At the PET-OMat-S (machine-learned potential) level, Ni₂Cu₂Al (space group I4/mmm, #139) (remark: without LO-TO splitting) shows a highest optical phonon frequency at Γ of 327 1/cm.
At the DFT (LDA) level, boron triiodide (BI₃) (space group P6₃/m, #176) (remark: without LO-TO splitting) shows a highest optical phonon frequency at Γ of 697 1/cm.
At the DFT (r2SCAN) level, Sr₂AlO₃H (space group I4mm, #107) (+3% biaxial strain in the (110) plane, other dimensions held) (remark: without LO-TO splitting) shows a highest optical phonon frequency at Γ of 883 1/cm.
According to PET-OMAD-S (machine-learned potential), HgP2 (space group Pna21) (remark: without LO-TO splitting) has a highest optical phonon frequency at Γ of 455 1/cm.
At the optB88-vdW level, Nb₅In (space group P4/mmm, #123) (+3.6% biaxial strain in the (001) plane) (remark: without LO-TO splitting) shows a highest optical phonon frequency at Γ of 215 1/cm.
At the BEEF-vdW level, delafossite cuprous ferrite (remark: without LO-TO splitting) shows a highest optical phonon frequency at Γ of 626 1/cm. Experimentally, it has a highest zone-centre phonon of 692 cm⁻¹ (delafossite 3R rhombohedral, single crystal, 300 K, polarized micro-Raman).
According to DFT-PBEsol, Ba₂Cu₂CoO₂S₂ (space group I4/mmm, #139) (at 12 GPa) (remark: without LO-TO splitting) has a highest optical phonon frequency at Γ of 604 1/cm.
According to DFT (r2SCAN), D019 WCo₃ (-3% biaxial strain in the (10-10) plane) (remark: without LO-TO splitting) has a highest optical phonon frequency at Γ of 331 1/cm.
At the DFT-PBEsol level, Ta₄Ni₃ (space group P6/mmm, #191) (remark: without LO-TO splitting) shows a highest optical phonon frequency at Γ of 333 1/cm.
At the hybrid DFT (HSE06) level, Z-phase TaCrN (-0.75% biaxial strain in the (001) plane) (remark: without LO-TO splitting) shows a highest optical phonon frequency at Γ of 635 1/cm.
At the DFT-PBEsol level, Cs2CaCd2S4 (space group C2/m) (+2.4% uniaxial strain along [100], other dimensions held) (remark: without LO-TO splitting) shows a highest optical phonon frequency at Γ of 287 1/cm.
According to DFT (r2SCAN), Cd₂Si₂BiAs₃ (space group C2, #5) (remark: without LO-TO splitting) has a highest optical phonon frequency at Γ of 365 1/cm.
At the hybrid DFT (HSE06) level, Mg₄PtZnGe₂ (space group P6̄m2, #187) (remark: without LO-TO splitting) shows a highest optical phonon frequency at Γ of 317 1/cm.
At the DFT-PBEsol level, BaTlS6I (space group P-6m2) (remark: without LO-TO splitting) shows a highest optical phonon frequency at Γ of 622 1/cm.
According to DFT (r2SCAN), Al₅P₃BiSb (space group R3m, #160) (+3.6% shear strain between [1-100] and [0001]) (remark: without LO-TO splitting) has a highest optical phonon frequency at Γ of 442 1/cm.
According to DFT (r2SCAN), zirconium molybdate (ZrMo₂O₈) (space group Pmn2₁, #31) (+2% uniaxial strain along [001], other dimensions held) (remark: without LO-TO splitting) has a highest optical phonon frequency at Γ of 1012 1/cm.
At the MACE-MPA-0 (machine-learned potential) level, BeOsSn (space group I4mm, #107) (remark: without LO-TO splitting) shows a highest optical phonon frequency at Γ of 390 1/cm.
At the r2SCAN+rVV10 level, SnCdTe2 (space group P3m1) (+1.5% biaxial strain in the (0001) plane) (remark: without LO-TO splitting) shows a highest optical phonon frequency at Γ of 173 1/cm.
According to MACE-MPA-0 (machine-learned potential), La4CuIn3 (space group Pmm2) (remark: without LO-TO splitting) has a highest optical phonon frequency at Γ of 143 1/cm.
At the DFT (r2SCAN) level, CdLaYAl (space group F4̄3m, #216) (remark: without LO-TO splitting) shows a highest optical phonon frequency at Γ of 201 1/cm.
According to DFT (r2SCAN), gallium selenide (GaSe) (space group Pnnm, #58) (remark: without LO-TO splitting) has a highest optical phonon frequency at Γ of 297 1/cm. Measurements on GaSe (ε, P-6m2) find a highest zone-centre phonon of 308 cm⁻¹ (298 K, A1' mode, Raman).
According to PET-OMat-S (machine-learned potential), B2 IrAl (-2.25% uniaxial strain along [001]) (remark: without LO-TO splitting) has a highest optical phonon frequency at Γ of 285 1/cm.
According to PET-MAD-S 1.6 (machine-learned potential), SrInGa (space group P3m1, #156) (remark: doubtful: it relaxed to a cell whose proportions differ from the given one's by over 8%; without LO-TO splitting) has a highest optical phonon frequency at Γ of 203 1/cm.
According to DFT-PBEsol, CaLuSeS (space group R3m, #160) (remark: without LO-TO splitting) has a highest optical phonon frequency at Γ of 284 1/cm.